DFT results

Task: estimate the HSE06 result for MgMn₂O₃ (space group C2/m).
Answer: atomic volume 10.4 Å^3/atom

Q: What does r2SCAN+D3(BJ) give for 3R-NbSe₂ (space group R3m)?
A: The lowest zone-centre optic mode frequency (negative when imaginary) is 134.4 cm-1.

Task: estimate the PBEsol result for Y₂SiMoO₈ (space group I4̄) ((001) in-plane biaxial strain of +1.2%).
Answer: ε(0) 17.0

Q: What does SCAN give for Ba₂Ag₂SeTeCl₂ (space group P4mm) (remark: doubtful: it includes the strain energy of another functional's geometry)?
A: The formation energy is -1.67 eV/atom.

Task: estimate the PET-OMat-S (machine-learned potential) result for Ga₅AlN₂As₄ (space group P3m1).
Answer: lowest zone-centre optic mode frequency (negative when imaginary) 38.46 cm-1

Q: What does PBEsol+DMFT give for Co2NiAl (space group P4/mmm)?
A: The largest lasting magnetic moment of any d shell in the paramagnetic regime is 0.837 μ_B, the maximum short-time (τ = 0) d-shell moment is 1.582 μ_B and the quasiparticle mass enhancement 1/Z is 2.287.

Q: What does PBEsol give for Al₃PBi₂ (space group P3m1)?
A: The K0 is 52 GPa.

Q: What does r2SCAN+D4 give for LaCuO (space group P4/nmm)?
A: The formation energy is -1.89 eV/atom.

Q: What does PBEsol give for Ag₄Ni (space group Fmmm)?
A: The atomic volume is 15.3 Å^3/atom.

Q: What does r2SCAN give for D022 TaAl3 (space group I4/mmm)?
A: The average DOS within approximately ±0.2 eV of the Fermi level is 0.150 states/eV per atom and the average vF is 3.377 10⁵ m/s.

Task: estimate the PET-MAD-S 1.6+D3(BJ) (machine-learned potential) result for Sc2Se3 (space group P-3m1).
Answer: isotropic shear modulus μ (Hill approximation) 19.97 GPa, Young's modulus E in the Hill approximation 50.86 GPa, elastic stiffness c11 102.8 GPa, elastic stiffness c12 24.13 GPa, elastic stiffness c13 16.16 GPa and elastic stiffness c33 45.94 GPa

Task: estimate the r2SCAN result for Ga₃Al₃P₂As₄ (space group P3m1).
Answer: lattice parameter along the a axis 3.951 Å, c lattice constant 19.53 Å, density ρ 4.100 g/cm^3 and average nearest-neighbor distance ⟨dNN⟩ 2.411 Å

Task: estimate the HISS result for CoB (space group Pnma) ((001) in-plane biaxial strain of +1.6%) (remark: without LO-TO splitting).
Answer: highest phonon wavenumber at q = 0 (without LO–TO splitting) 705 cm-1

Q: What does PBEsol give for InAl₃Sb₂As₂ (space group Amm2)?
A: The computed E_gap is 0.29 eV.

Q: What does optB86b-vdW give for I₈BrCl₃ (space group P1) (remark: doubtful)?
A: The harmonic average of the effective mass of holes over crystal directions is 0.832 mₑ.

Q: What does r2SCAN give for Al₅N₂As₃ (space group Cm)?
A: The density ρ is 3.830 g/cm^3, the average nearest-neighbor distance ⟨dNN⟩ is 2.071 Å, the lattice parameter along the a axis is 12.20 Å, the b is 3.626 Å, the c lattice constant is 8.887 Å and the conventional unit cell angle β is 121.2 deg.

Task: estimate the r2SCAN+D3(BJ)-ATM result for Na₂CdGeSe₄ (space group I4̄).
Answer: harmonic average of the effective mass of holes over crystal directions 0.569 mₑ

Task: estimate the mBEEF result for wurtzite BeS (space group P63mc) (at 8 GPa).
Answer: atomic volume 13.4 Å^3/atom

Q: What does r2SCAN give for rhombohedral BaTiO₃ ((112̄0) in-plane biaxial strain of +1.6%)?
A: The lattice parameter along the a axis is 5.740 Å, the c lattice constant is 7.106 Å, the density ρ is 5.793 g/cm^3, the average nearest-neighbor distance ⟨dNN⟩ is 2.044 Å, the minimum distance from Ti to its nearest neighbors is 1.853 Å and the longest Ti bond length in the first coordination shell is 2.248 Å.
Experimentally, unstrained BaTiO3 (R3m) has a = 5.654, c = 6.954 Å (diffraction). Experimentally, unstrained BaTiO3 (perovskite, P4mm) has a density of 6.02 g/cm³.

Q: What does AM05 give for ZrAgAu (space group I4mm)?
A: The formation energy is -0.38 eV/atom.

Task: estimate the r2SCAN result for Ti2Ru (space group P4/mmm).
Answer: electron-phonon resistivity at 300 K 45.0 μΩ-cm

Q: What does r2SCAN give for LaSnSbO6 (space group P312)?
A: The lowest zone-centre optic mode frequency (negative when imaginary) is 123.1 cm-1, the κl,avg (300 K) is 8.518 W m-1 K-1, the lattice thermal conductivity perpendicular to the c axis at 300 K is 9.462 W m-1 K-1, the lattice thermal conductivity in the c direction at 300 K is 6.630 W m-1 K-1 and the direction-averaged lattice contribution to the thermal conductivity at 300 K with every element isotopically pure is 8.573 W m-1 K-1.

Task: estimate the r2SCAN result for ordered Sr₀.₅Ca₀.₅Cl₂ (space group P4/mmm) (1/1 superlattice) (remark: doubtful).
Answer: harmonic average of the effective mass of holes over crystal directions 1.027 mₑ

Task: estimate the vdW-DF2 result for Sn₂TiO₄ (space group P4₂/mbc).
Answer: computed E_gap 1.10 eV
Experimentally, Sn2TiO4 (P42/mbc) has an optical gap of 1.5 eV (roughly, the onset of the photovoltage, at an unstated temperature, by surface photovoltage spectroscopy, on a powder).